Computed values

Crystal, Space group, Case, Theory, Average volume per atom [Å3/atom], lab value
orthorhombic AuC2N3, Cmcm, +2.4% equibiaxial strain in (001), r2SCAN+rVV10, 14.1, -
hexagonal VIrCo, P63/mmc, -1.5% equibiaxial strain in (0001), MACE-MPA-0 (machine-learned potential), 12.3, -
monoclinic In3GaAs3Sb, Pm, uniaxially strained by +0.75% along [001], SOGGA11, 29.0, -
MgCu2Ga, P4/mmm, -, HSE06, 14.4, -
VAsO5, P4/nmm, -, r2SCAN+D3(BJ), 12.3, "VAsO5 (P21/c): volume = 11.92 Å³/atom (298 K, diffraction)"
wurtzite cadmium sulfide, P63mc, uniaxially strained by -1% along [0001], r²SCAN, 25.3, unstrained CdS (P63mc): volume = 25.12 Å³/atom (diffraction)
trigonal AlGa3P4, P3m1, -, HSE06, 20.4, -
Mg3ZnSe3Te, Pm, -, PBEsol, 26.8, -
SnTiGe2Te2, P4mm, +2.4% uniaxial strain along [001], LDA, 21.8, -
trigonal Sr2CdI6, P-31m, under 4.5 GPa, MACE-MPA-0+D3(BJ) (machine-learned potential), 34.8, -
FeB-type TiSi, Pnma, -0.5% biaxial strain in the (001) plane, BEEF-vdW, 14.7, -
tetragonal YRuPO, P4/nmm, -, PBEsol, 15.2, -
orthorhombic ZrRhNiCu, Pmmm, uniaxially strained by +4.5% along [001], r²SCAN, 14.3, -
GaSF, R3m, at 6 GPa, rVV10, 17.3, -
YPb2, Cmcm, +0.75% biaxial strain in the (100) plane, HSE06, 28.5, unstrained YPb2 (Cmcm): volume = 27.77 Å³/atom (diffraction)
Co3NiSi8, Pm-3m, -, PBEsol, 12.6, -
RbTlPdF3Br, Pm, -2% biaxial strain in the (001) plane, vdW-DF, 24.2, -
monoclinic MgCdHgS3, Cm, -, PBEsol, 24.1, -
orthorhombic TiSn2, Fddd, -, r²SCAN, 20.9, -
CrPt5, P4/mmm, -, PBEsol, 14.4, -
tetragonal YZnGa2Al4, P4/mmm, -, r²SCAN, 18.5, -
tetragonal CoAl5, P4/mmm, -, PBEsol, 14.6, -
tetragonal ScAg2Si2, I4/mmm, -, HSE06, 17.5, -
monoclinic RbTlCuAuI4, C2, -, r2SCAN+D3(BJ), 37.7, -
monoclinic Cu4SnPbTe6, Cm, -, PET-OMat-S (machine-learned potential), 29.9, -
cubic LiTlC, F-43m, -, PBEsol+D3(BJ), 13.5, -
tetragonal NbAuAl2, P4/mmm, -, PBEsol, 15.9, -
trigonal Mo2RhS2Se4, P3m1, -, optB88-vdW, 20.8, -
BaSr3Bi2In2S10, Cm, -, PET-OMat-S+D3(BJ) (machine-learned potential), 25.2, -
tetragonal PtRh3, P4/mmm, -, TPSS, 14.2, -
C49-titanium disilicide, -, uniaxially strained by +1.5% along [001], rMS-RPBEl, 14.4, unstrained TiSi2 (Fddd): volume = 14.14 Å³/atom (diffraction)
orthorhombic BaAl2Se2Te2, Cccm, uniaxially strained by -2% along [100], r2SCAN+D4+SOC, 32.1, -